Simulation summary

DFT-r2SCAN run on FeCoNi (space group P3m1), on the lattice of RuCoNi finished: magnetic moment per atom = 1.79 μB/atom; vs experiment: unstrained Fe0.333Co0.333Ni0.333 (alloy, Fm-3m): saturation moment per atom 1.702 μB (5 K, SQUID magnetometry)
TM run on lithium oxide (LiO) (space group Fm-3m) finished: cell volume per atom = 8.0 Å^3/atom; vs experiment: LiO (P63/mmc): volume 8.37 Å³/atom (diffraction)
DFT-HSE06 run on Au-In-Ga compound Au7In2Ga2 (space group C2/m), at 15 gigapascals finished: cell volume per atom = 17.0 Å^3/atom
DFT-r2SCAN run on Zr3N4 (space group Fd-3m) finished: cell volume per atom = 13.6 Å^3/atom; vs experiment: Zr3N4 (I-43d): volume 10.94 Å³/atom (diffraction)
DFT-r2SCAN run on Au3Ag2Zn (space group Cmmm), -1.5% uniaxial strain along [100] finished: density of states within about 0.4 eV of the Fermi energy = 0.262 states/eV per atom, elastic strain energy = 0.168 meV per atom, applied uniaxial stress (σ > 0 for tension) = -0.312 GPa
DFT (LDA) run on Cu3Pb (space group I4/mmm) finished: theoretical energy band gap = 0.00 eV
PBEsol+D3(BJ) run on zinc-blende BeO (remark: doubtful: it includes the strain energy of another functional's geometry) finished: ΔE (vs. P42/mnm phase) = -39.47 meV per atom
PET-MAD-S 1.6 (machine-learned potential) run on Mg2TiSiN4 (space group Pmn21), +1.5% biaxial strain in the (001) plane finished: elastic strain energy = 4.251 meV per atom, average in-plane normal stress (+ tensile, − compressive) = 3.865 GPa
DFT-r2SCAN run on Co-Pd-Pt-Ru compound Co4Pd4PtRu4 (space group I4/m) (remark: doubtful) finished: cell volume per atom = 13.6 Å^3/atom
DFT-r2SCAN run on Co-Ni-Ag compound CoNi4Ag3 (space group P4mm), under biaxial strain of -1.5% in the (100) plane finished: magnetic moment per atom = 0.54 μB/atom
rVV10 run on C2H8N4O3 (space group P2_1/c), at 1 gigapascals finished: cell volume per atom = 8.1 Å^3/atom; vs experiment: C2H8N4O3 (P21/c) at ambient pressure: volume 8.65 Å³/atom (293 K, diffraction)
EV93 run on C10H10Br2N2 (space group P-1), at 1 gigapascals finished: direction-averaged hole mass mh (harmonic mean) = 3.503 m0